Simulation summary

When unstrained TiSrO3 (perovskite, Pm-3m) is measured, the band gap is 3.3 eV. Within GW (G0W0 from PBEsol), cubic TiSrO3 (at the lattice parameters of CaTiO3) is found to have a calculated band gap of 3.52 eV.
Within PBEsol, MgGePb2N4 [Ama2, no. 40] is found to have a volume of 15.3 Å³/atom.
Within PBEsol, SiGeN2O [P2_1, no. 4] (+2% isotropic strain within the (100) plane) is found to have a calculated smallest direct gap of 3.520 eV.
Within PBE+D3(BJ), GaAgSSe [Pm, no. 6] (-1.5% isotropic strain within the (010) plane) (remark: doubtful) is found to have a lattice constant a of 3.785 Å and a longest distance from Ag to its first shell of neighbours of 2.721 Å.
Within WC, Sb [I4_1/amd, no. 141] is found to have a density of states within about 0.4 eV of the Fermi level of 0.544 states/eV per atom.
Gd3AlC (gadolinium aluminum carbide) [Pm-3m, no. 221] (-0.5% isotropic strain within the (001) plane) was studied in CHGNet 0.3.0 (machine-learned potential), where its energy relative to the unstrained cell equals 0.404 meV/atom and its mean in-plane stress, positive in tension equals -0.502 GPa.
Within r2SCAN, ordered Cd0.5Zn0.5Te [Cm, no. 8] (+3% isotropic strain within the (001) plane) is found to have a longest distance from Cd to its first shell of neighbours of 2.846 Å and a strain normal to the (001) plane of -3.029 %.
MnCoAgSn [F-43m] was studied in SevenNet-l3i5 (machine-learned potential), where its elastic constant C11 equals 90.12 GPa, its elastic constant C12 equals 100.4 GPa and its elastic constant C44 equals 35.12 GPa.
Within PBEsol, CrKAs2S7 [C2, no. 5] (+0.8% isotropic strain within the (001) plane) is found to have a largest spin moment on one atom of 2.682 μB, an energy relative to the unstrained cell of 0.509 meV/atom and a mean in-plane stress, positive in tension of 0.476 GPa.
Mg2InGa3O8 [R-3m] (+1.6% biaxial strain in the (0001) plane) was studied in PBEsol, where its strain normal to the (0001) plane equals -1.008 %.
Al5InN6 [P31m] was studied in PET-OMAD-S (machine-learned potential), where its energy of formation equals -1.23 eV/atom.
Experiment gives SiO2 (C2221) a volume of 15.08 Å³/atom (diffraction). Within MACE-MPA-0 (machine-learned potential), orthorhombic tridymite (SiO2) [C2221] is found to have a volume of 15.8 Å³/atom.
PtPdSi [Pm] was studied in SevenNet-l3i5 (machine-learned potential), where its bulk modulus equals 187 GPa.
As measured, ScCuO2 (R-3m) has a volume of 12.75 Å³/atom (diffraction). Within SevenNet-l3i5 (machine-learned potential), rhombohedral ScCuO2 is found to have a volume of 13.0 Å³/atom.
ordered CdS0.8Te0.2 [I4/m, no. 87] was studied in PBEsol, where its density equals 6.447 g/cm³, its mean distance to the nearest neighbour equals 2.634 Å, its lattice constant a equals 8.707 Å, its lattice constant c equals 5.558 Å and its mean distance from the Cd site to its 6 nearest neighbours equals 2.765 Å.
Within r2SCAN, ZrGeSi [P2, no. 3] (8 GPa) (remark: doubtful: the result may have an error that comes from the set-up or the analysis) is found to have a mean distance from the Zr site to its first shell of neighbours of 2.871 Å.
AgAl5S8 (silver aluminum sulfide) [F-43m, no. 216] was studied in HSE06@PBE, where its calculated band gap equals 2.39 eV.
Within r2SCAN+rVV10, Pd3TeSe5 [P3m1] (on the lattice of Pt3TeSe5) is found to have a density of states within about 0.2 eV of the Fermi level of 0.406 states/eV per atom.
Bi3AlO6 (bismuth aluminum oxide) [R3, no. 146] was studied in LDA (VWN), where its mean electron mass equals 1.26 m_e.
Within PBEsol, CaF2-type NiSi2 (uniaxial strain ∥ [001]: -1%) is found to have a lowest optical phonon at the zone centre (negative if imaginary) of 310.2 cm⁻¹.
LaNi2P2 (lanthanum nickel phosphide) [I4/mmm, no. 139] was studied in revPBE, where its density of states within about 0.2 eV of the Fermi level equals 0.390 states/eV per atom.
Within MACE-MPA-0 (machine-learned potential), V2SiN2S2 [P-6m2, no. 187] (-1.6% isotropic strain within the (0001) plane) (remark: without LO-TO splitting) is found to have a top optical phonon of 767 cm-1.
Within PBEsol, ZrVP (zirconium vanadium phosphide) [Pnma, no. 62] (-1% isotropic strain within the (100) plane) is found to have a density of states within about 0.4 eV of the Fermi level of 0.497 states/eV per atom, an energy relative to the unstrained cell of 3.597 meV/atom and a mean in-plane stress, positive in tension of -3.567 GPa.
Zr4HfCN4 [R-3m, no. 166] was studied in LDA, where its energy of formation equals -1.96 eV/atom.
Within PBEsol, SnCs2GeBr3Cl3 [Pmmm, no. 47] ((001) biaxial strain, ε_∥ = +3%, ε_⊥ = 0) is found to have a calculated band gap of 0.29 eV.
Within PBEsol, TiNbSi4 (titanium niobium silicide) [F222, no. 22] is found to have a volume of 14.1 Å³/atom.
InNbO4 (indium niobium oxide) [Cmmm, no. 65] ((001) biaxial strain, ε_∥ = +2%, ε_⊥ = 0) was studied in LDA, where its hole mass (harmonic mean over directions) equals 1.985 m_e, its energy relative to the unstrained cell equals 12.23 meV/atom and its mean in-plane stress, positive in tension equals 7.594 GPa.
Experimentally, LaS (Fm-3m) has a volume of 24.24 Å³/atom (diffraction). Within MS2, rock-salt LaS [Fm-3m, no. 225] is found to have a volume of 25.1 Å³/atom.
Ti2SnO (titanium tin oxide) [Cmmm, no. 65] was studied in RPBE, where its density of states within about 0.2 eV of the Fermi level equals 0.384 states/eV per atom and its mean Fermi velocity equals 3.814 10⁵ m/s.
In the lab, Ni2SiO4 (Fd-3m) shows a volume of 9.30 Å³/atom (293 K, diffraction). Ni2SiO4 [Fd-3m] (spins ferromagnetic) was studied in PBE, where its volume equals 9.6 Å³/atom.
MgZnGa4O8 [F-43m] was studied in BLYP (remark: doubtful: it includes the strain energy of another functional's geometry), where its energy of formation equals -2.04 eV/atom.
Ni6MgAlC2 (nickel magnesium aluminum carbide) [P4/mmm, no. 123] (5 GPa) was studied in AM05, where its calculated band gap equals 0.00 eV.